Measurements on Au4Cr (I4/m) find an ordered moment of 3.2 μB (Au4X structure, for Cr, literature magnetic measurement). Au4Cr in I4/m was studied in LDA, where its DOS within ~0.2 eV of E_F equals 0.564 states/eV per atom, its spin polarization near E_F equals 35.27 % and its largest local magnetic moment (spin contribution) equals 3.398 μB.
The (10-10) surface of LiC6 in P6/mmm (11.2 Å film) was studied in r2SCAN, where its DOS within ~0.2 eV of E_F equals 0.258 states/eV per atom.
Within LDA, a sheet of 1T-titanium diselenide (3-layer stack) is found to have a DOS within ~0.2 eV of E_F of 0.296 states/eV per atom.
NiPd in R-3m was studied in LDA, where its DOS within ~0.2 eV of E_F equals 1.584 states/eV per atom, its avg. Fermi velocity v_F equals 2.986 10⁵ m/s, its spin polarization near E_F equals -74.49 % and its largest local magnetic moment (spin contribution) equals 0.816 μB.
Within WC, the (10-10) surface plane of ZnMg2 in P-62m (9.3 Å slab) is found to have a DOS within ~0.2 eV of E_F of 0.377 states/eV per atom.
Within r2SCAN, the (001) surface of Pd3Ni in C2/c (8.8 Å film) is found to have a DOS within ~0.2 eV of E_F of 0.928 states/eV per atom, a spin polarization near E_F of -58.27 % and a largest local magnetic moment (spin contribution) of 1.188 μB.
SnNiCu2 in P21/m was studied in AM05, where its DOS within ~0.2 eV of E_F equals 0.436 states/eV per atom.
A (110) film of magnesium plumbide (around 10 angstroms thick, outermost lead swapped out for cadmium) was studied in PBE, where its DOS within ~0.2 eV of E_F equals 0.539 states/eV per atom.
Within PBEsol, NbSSe in P-3m1 is found to have a DOS within ~0.2 eV of E_F of 0.877 states/eV per atom.
The (001) surface plane of Al6Co in C2/m (19.0 Å slab) was studied in PBE, where its DOS within ~0.2 eV of E_F equals 0.482 states/eV per atom.
Within PBE, the (11-20) surface plane of NbTaCN in R3m (7.8 Å slab) is found to have a DOS within ~0.2 eV of E_F of 0.401 states/eV per atom.
Within PBE, the (110) surface plane of fluorite-type cobalt disilicide (5.6 Å slab) is found to have a DOS within ~0.2 eV of E_F of 0.492 states/eV per atom.
The (001) surface plane of CoLiAs in P4/nmm (12.1 Å slab) was studied in PBEsol, where its DOS within ~0.2 eV of E_F equals 0.789 states/eV per atom.
monoclinic CoGe in C2/m was studied in LDA, where its DOS within ~0.2 eV of E_F equals 0.528 states/eV per atom.
A (110) film of GaBi (about 11 Å thick) was studied in PBE (remark: doubtful), where its DOS within ~0.2 eV of E_F equals 0.051 states/eV per atom.
The (001) surface plane of MnP-type nickel monosilicide in Pnma (5.5 Å slab) was studied in vdW-DF-cx, where its DOS within ~0.2 eV of E_F equals 0.623 states/eV per atom.
The (110) surface plane of TaVC2 in P4/mmm (6.5 Å slab) was studied in LDA, where its DOS within ~0.2 eV of E_F equals 0.652 states/eV per atom.
The (010) surface plane of NbTi5 in Cm (5.7 Å slab) was studied in PBE, where its DOS within ~0.2 eV of E_F equals 1.649 states/eV per atom.
The (001) surface plane of CuCoTe4 in P21/c (12.7 Å slab) was studied in PBE, where its DOS within ~0.2 eV of E_F equals 0.580 states/eV per atom.
Within PW91, the (001) surface of η-AuSn4 in Ccce (9.8 Å film) is found to have a DOS within ~0.2 eV of E_F of 0.486 states/eV per atom.
The (11-20) surface plane of cadmium germanium phosphide in R3m (6.0 Å slab) was studied in PBEsol, where its DOS within ~0.2 eV of E_F equals 0.349 states/eV per atom.
A (010) film of RuTiO4 (thickness ≈ 13 Å, indexed as {110} in the underlying tetragonal cell, S substituted for the outermost O) was studied in WC, where its DOS within ~0.2 eV of E_F equals 0.574 states/eV per atom, its spin polarization near E_F equals 11.23 % and its largest local magnetic moment (spin contribution) equals 0.418 μB.
The (11-20) surface of AlIr in R-3m (8.4 Å film) was studied in r2SCAN (remark: doubtful), where its DOS within ~0.2 eV of E_F equals 0.555 states/eV per atom.
Nb2WRuN3 in Imm2 was studied in PBE, where its DOS within ~0.2 eV of E_F equals 0.637 states/eV per atom.
The (100) surface plane of Cu2TiHfGe2 in I4mm (3.7 Å slab) was studied in RPBE, where its DOS within ~0.2 eV of E_F equals 0.883 states/eV per atom.
CaSiGe in R3m was studied in r2SCAN+D3(BJ), where its DOS within ~0.2 eV of E_F equals 0.185 states/eV per atom and its avg. Fermi velocity v_F equals 4.144 10⁵ m/s.
The (11-20) surface plane of CoNiO2 in R-3m (5.6 Å slab) was studied in PBE, where its DOS within ~0.2 eV of E_F equals 0.818 states/eV per atom.
The (110) surface plane of CrTiN2 in P4/mmm (4.2 Å slab) was studied in PBE, where its DOS within ~0.2 eV of E_F equals 0.404 states/eV per atom, its spin polarization near E_F equals -5.95 % and its largest local magnetic moment (spin contribution) equals 2.254 μB.
The (100) surface plane of NiHfSi2 in Pmn21 (7.7 Å slab) was studied in PBEsol, where its DOS within ~0.2 eV of E_F equals 0.378 states/eV per atom.
Within LDA, the (100) surface of IrPtO4 in P-421m (9.1 Å film) is found to have a DOS within ~0.2 eV of E_F of 0.595 states/eV per atom.
Within r2SCAN, SnCuAg2 in Pmn21 is found to have a DOS within ~0.2 eV of E_F of 0.260 states/eV per atom.
The (100) surface plane of rhodium dioxide in P42/mnm (11.2 Å slab) was studied in LDA, where its DOS within ~0.2 eV of E_F equals 0.831 states/eV per atom.